Task: estimate the SevenNet-l3i5 (machine-learned potential) result for In₂Sr₄C (I4₁/amd, #141).
Answer: E_f -0.08 eV per atom

Q: What does AM05 give for MnMgSe₂ (P-4m2, #115) ((001) plane strained biaxially by +2%, remaining dimensions unchanged) (remark: doubtful)?
A: The effective mass of electrons is 2.00 m₀.

Q: What does rVV10 give for C10H8N6 (P21)?
A: The volume per atom is 10.1 Å³/atom.
In the lab, C10H8N6 (P21) shows a volume of 10.59 Å³/atom (172 K, diffraction).

Task: estimate the GGA-PBEsol result for LuLa₂Mg₃N₃O₃ (C2/m, #12).
Answer: E_f -1.96 eV per atom

Q: What does MACE-MPA-0 (machine-learned potential) give for Cu₄W₃NbTi₄ (Pmm2, #25)?
A: The volume per atom is 15.1 Å³/atom.

Task: estimate the PBE+U result for FeLa₃O₆ (Cmc2₁, #36).
Answer: largest local magnetic moment (spin contribution) 4.160 μB

Task: estimate the GGA-PBEsol result for silica (I4₁/amd, #141) (anatase-type starting geometry).
Answer: εs 9.2
When SiO2 (amorphous) is measured, the static permittivity is 3.9 (298 K).

Task: estimate the r2SCAN meta-GGA result for PdCoGe₂Si₂ (R-3m, #166) (with the lattice vectors of RuPdGe₂Si₂).
Answer: computed E_gap 0.00 eV

Task: estimate the SevenNet-0 (machine-learned potential) result for Sc6CoSe2 (P-62m).
Answer: elastic tensor component C44 31.27 GPa, ν (Hill average) 0.350, longitudinal sound velocity vl (polycrystalline) 5.126 km/s, transverse elastic wave velocity in the polycrystal 2.460 km/s and θD from the mean sound velocity 305.6 K

Task: estimate the r2SCAN meta-GGA result for Zr₂Ti₂O (P4/mmm, #123) (-0.8% (110) biaxial strain).
Answer: volume per atom 16.5 Å³/atom

Q: What does HSE03 give for HfOI₂ (R3m, #160) (under 0.5 GPa pressure)?
A: The computed E_gap is 1.61 eV.

Q: What does GGA-PBEsol give for Al₃Zr₂ (Fdd2, #43) (-2% (001) biaxial strain)?
A: The computed E_gap is 0.00 eV.

Task: estimate the GGA-PBEsol result for IrAsTe (Pmn2₁, #31) (remark: without LO-TO splitting).
Answer: ω_max(Γ) 272 cm^-1

Q: What does SCAN give for ordered Cd₀.₂₅Zn₀.₇₅Pt (I4/mmm, #139)?
A: The computed E_gap is 0.00 eV.

Task: estimate the OFR2 result for V₂WC (Cmcm, #63) (under uniaxial strain of +1% in the [100] direction).
Answer: density of states N(E) averaged over approximately EF ± 0.2 eV 0.474 states/eV per atom

Task: estimate the WC result for Cd2ZnS2Se (P3m1).
Answer: hole eff. mass (directional harmonic avg.) 0.235 m₀

Q: What does r2SCAN meta-GGA give for Cu₂Ni (C2/m, #12) (under 16 GPa pressure)?
A: The density of states N(E) averaged over approximately EF ± 0.2 eV is 0.621 states/eV per atom.

Task: estimate the rev-vdW-DF2 result for PbSrSCl₂ (P2/m, #10).
Answer: effective mass of electrons 0.56 m₀

Q: What does r2SCAN meta-GGA give for NbTaLa₂O₈ (C2, #5) ((100) plane strained biaxially by +1.6%, remaining dimensions unchanged)?
A: The energy difference ΔE with respect to the unstrained lattice is 5.153 meV atom⁻¹ and the average in-plane stress (tensile positive) is 3.932 GPa.

Q: What does MACE-MPA-0 (machine-learned potential) give for HfZrLiCuSn4 (Pmm2) (remark: without LO-TO splitting)?
A: The ω_max(Γ) is 434 cm^-1.

Task: estimate the WC result for Ba2Ca2Sb2Se (I4/mmm).
Answer: E_f -1.40 eV per atom

Task: estimate the r²SCAN+D3(BJ)-ATM result for C₁₄H₄O₁₂ (P-1, #2) (remark: doubtful).
Answer: effective mass of electrons 4.70 m₀

Q: What does r2SCAN meta-GGA give for Hg₂CdMgSe₄ (P3m1, #156) (P3m1 atomic arrangement with 10% mixed pairs)?
A: The ΔE relative to the P3m1 ordered structure (20% unlike pairs) is -0.882 meV atom⁻¹.

Task: estimate the GGA-PBEsol result for Ba2BiSbO6 (R-3) (+1% biaxial strain in the (0001) plane, other dimensions held).
Answer: strong-absorption edge at α = 10 × 10⁴ cm⁻¹ 2.681 eV, 589 nm reflectivity 20.46 %, index of refraction n for 589 nm light 2.652, k at 589 nm 0.000, index of refraction n for 193 nm light 2.113 and k at 193 nm 1.097